Task: estimate the r2SCAN meta-GGA result for PdScAs (space group No. 189).
Answer: fully quasi-harmonic mean linear thermal expansivity at T = 300 K computed with r2SCAN 14.7 ppm/K and fraction of the positive contribution to thermal expansion canceled by modes with negative Grüneisen parameters at 300 K (r2SCAN) 0.0 %

Task: estimate the r2SCAN meta-GGA result for molybdenum monoboride (MoB) (space group No. 141).
Answer: fully quasi-harmonic mean linear thermal expansivity at T = 300 K computed with r2SCAN 5.6 ppm/K and fraction of the positive contribution to thermal expansion canceled by modes with negative Grüneisen parameters at 300 K (r2SCAN) 0.0 %

Task: estimate the r2SCAN meta-GGA result for Hf2Pa2ThP5 (space group No. 166).
Answer: fully quasi-harmonic mean linear thermal expansivity at T = 300 K computed with r2SCAN 7.7 ppm/K and fraction of the positive contribution to thermal expansion canceled by modes with negative Grüneisen parameters at 300 K (r2SCAN) 0.0 %

Q: What does r2SCAN, fully quasi-harmonic give for NbLi2O2F (space group No. 194)?
A: The fully quasi-harmonic mean linear thermal expansivity at T = 300 K computed with r2SCAN is 17.4 ppm/K.

As measured, BaO (Fm-3m) has a linear thermal expansion coefficient of 12.8 10⁻⁶/K (NaCl type, mean coefficient on heating, labelled alpha-1000).
Q: What does r2SCAN meta-GGA give for rock salt barium oxide?
A: The fully quasi-harmonic mean linear thermal expansivity at T = 300 K computed with r2SCAN is 16.7 ppm/K and the fraction of the positive contribution to thermal expansion canceled by modes with negative Grüneisen parameters at 300 K (r2SCAN) is 0.0 %.

Q: What does r2SCAN meta-GGA give for Lu2H2TeSe (space group No. 156)?
A: The fully quasi-harmonic mean linear thermal expansivity at T = 300 K computed with r2SCAN is 12.7 ppm/K and the r2SCAN phonon-mode CTE compensation ratio −α_neg/α_pos at 300 K is 0.0 %.

Q: What does r2SCAN meta-GGA give for ZrTiB4 (space group P6/mmm)?
A: The fully quasi-harmonic mean linear thermal expansivity at T = 300 K computed with r2SCAN is 5.2 ppm/K and the fraction of the positive contribution to thermal expansion canceled by modes with negative Grüneisen parameters at 300 K (r2SCAN) is 0.0 %.

Task: estimate the r2SCAN+rVV10, fully quasi-harmonic result for BeCN2 (space group No. 8).
Answer: fully quasi-harmonic mean linear thermal expansivity at T = 300 K computed with r2SCAN 6.8 ppm/K

Q: What does r2SCAN meta-GGA give for ZrPtSn (space group F-43m)?
A: The fully quasi-harmonic mean linear thermal expansivity at T = 300 K computed with r2SCAN is 7.3 ppm/K and the fraction of the positive contribution to thermal expansion canceled by modes with negative Grüneisen parameters at 300 K (r2SCAN) is 0.0 %.

Task: estimate the r2SCAN+rVV10 result for Be2EuLi2Ge2 (space group No. 166).
Answer: fully quasi-harmonic mean linear thermal expansivity at T = 300 K computed with r2SCAN 15.6 ppm/K and fraction of the positive contribution to thermal expansion canceled by modes with negative Grüneisen parameters at 300 K (r2SCAN) 1 %

Experimentally, FeO(OH) (Pmn21) has a linear thermal expansion coefficient of 8.7 10⁻⁶/K (give or take 2.3, at 300 K, by x-ray diffraction under pressure).
Q: What does r2SCAN+rVV10, fully quasi-harmonic give for epsilon-FeO(OH) (space group Pmn21)?
A: The fully quasi-harmonic mean linear thermal expansivity at T = 300 K computed with r2SCAN is 9.8 ppm/K.